Calculated properties

LaMoO3 [#167] was studied in r²SCAN, where its formation energy per atom equals -2.79 eV/atom.
Na2AlCrO4 [#10] (double counting: following, kelvin: 600) was studied in PBEsol+DMFT at 600 K, paramagnetic, where its largest long-lived local moment of the paramagnet along a single axis from dynamical mean-field theory equals 2.9 Bohr magnetons and its largest instantaneous local magnetic moment along one axis from DMFT equals 3.07 Bohr magnetons.
Within r²SCAN, Er2ZrS5 [#62] is found to have a V/N of 20.0 Å³ per atom.
BaMnFeAs2 [#66] was studied in r²SCAN, where its magnetic moment per atom equals 0.20 Bohr magnetons per atom.
Nb3SBr7 [#156] was studied in DD-r2SCANH with spin-orbit coupling, where its calculated electronic band gap equals 1.93 eV.
X1-Ho2SiO5 was studied in HSE (remark: 4f levels left out), where its calculated electronic band gap equals 6.50 eV.
Within HSE, CsNaTe [#129] is found to have a calculated electronic band gap of 2.81 eV.
PtSi2As2 [#4] was studied in r2SCAN+rVV10, where its V/N equals 18.1 Å³ per atom.
Within r2SCAN+rVV10, KBa3SnSb [R3m] is found to have a magnetic moment per atom of 0.00 Bohr magnetons per atom.
Within r²SCAN, CaCo3O5 [#63] is found to have a V/N of 9.6 Å³ per atom.
LiH2F3 [#152] was studied in GGA-PBE, where its V/N equals 11.3 Å³ per atom.
Within PBE+U, MnSiF6 [#148] is found to have a formation energy per atom of -3.34 eV/atom.
MgIn2O4 [Imma] was studied in r²SCAN, where its formation energy per atom equals -2.14 eV/atom.
Within r2SCAN+rVV10, TlMgBr3 [#62] is found to have a ρ of 5.53 g cm⁻³, a decomposition energy (negative if stable) of -15 meV atom⁻¹ and a cohesive energy of 3.15 eV/atom.
BaHg2Bi2 [#164] was studied in r²SCAN, where its bulk modulus B0 equals 33 GPa.
Within GGA-PBE, AcTe [Pm-3m] is found to have a ρ of 8.73 g cm⁻³, a decomposition energy (negative if stable) of 99 meV atom⁻¹, a cohesive energy of 4.44 eV/atom and a density of states at the Fermi level of 0.81 per eV per atom.
Within r²SCAN, Ti3AuH3 [#223] is found to have an average H binding energy of 0.67 eV/atom, a H-induced volumetric strain with respect to the empty framework of 11.3 %, a ΔE vs. competing phases (all H extracted) of -109 meV atom⁻¹, an energy above hull (E_hull) of the H-free host framework of -109 meV atom⁻¹ and an average binding energy Eb of hydrogen of 0.67 eV.
Sc3Fe2Si3 [#63] was studied in r²SCAN, where its current spin polarization P (maximized over direction) equals 0.0 %, its maximum altermagnetic spin splitting equals 0.00 eV, its average altermagnetic spin splitting equals 0.000 eV and its E(lowest non-altermagnetic order) − E(lowest altermagnetic order) equals -32.8 meV per magnetic atom.
LiOsO2(OH)2 [#43] was studied in r²SCAN, where its calculated smallest valence-to-conduction band separation at the same k-point equals 1.07 eV.
CH3NH3GeCl3 [#160] was studied in HSE, where its calculated electronic band gap equals 3.50 eV.
Within HSE, KTaS3 [#9] is found to have a V/N of 28.8 Å³ per atom.
ordered In0.25Al0.75P [#4] was studied in r2SCANh, where its V/N equals 21.6 Å³ per atom.
Within r²SCAN, CaLaZn2 [#225] is found to have a V/N of 25.4 Å³ per atom.
Within GGA-PBE, CsTl2LuF6 [#7] is found to have a formation energy per atom of -2.88 eV/atom.
Within r²SCAN, Nb3As7 [#229] is found to have a V/N of 18.9 Å³ per atom.
ZrMnFePd5 [I4mm] was studied in r²SCAN, where its ρ equals 10.04 g cm⁻³, its decomposition energy (negative if stable) equals 62 meV atom⁻¹, its cohesive energy equals 4.80 eV/atom and its density of states at the Fermi level equals 0.20 per eV per atom.
Mn3O4 [#65] was studied in r²SCAN, where its max. atomic moment equals 3.84 Bohr magnetons, its Js equals 0.83 T, its magnitude of the spin polarisation P at the Fermi energy equals 20 % and its lowest energy among non-FM spin configurations, referenced to FM equals -58 meV per magnetic atom. As measured, Mn3O4 (body-centred tetragonal, I41/amd) has a saturation magnetisation of 0.274 T (0 K). As measured, Mn3O4 (hausmannite, I41/amd) has an ordered moment of 3.64 μB (for Mn, 4.7 K, octahedral B site).
Within r²SCAN, Ce2NiAs2 [#194] (remark: the magnetic order is undecided) is found to have a max. atomic moment of 0.92 Bohr magnetons, a Js of 0.20 T, a magnitude of the spin polarisation P at the Fermi energy of 78 % and a lowest energy among non-FM spin configurations, referenced to FM of 1 meV per magnetic atom.
BaNiC2 [Cmcm] was studied in r2SCAN+rVV10, where its magnetic moment per atom equals 0.00 Bohr magnetons per atom.
Fe5Si3 [R-3m] was studied in r²SCAN, where its V/N equals 10.4 Å³ per atom. Experimentally, Fe5Si3 (P63/mcm) has a volume of 11.58 Å³/atom (diffraction).
Within r²SCAN, Ni3TeO6 [#146] is found to have a shear modulus of 85 GPa and a Young's modulus of 222 GPa.
Na3Tl4Bi3 [Cmmm] was studied in r²SCAN, where its V/N equals 29.6 Å³ per atom.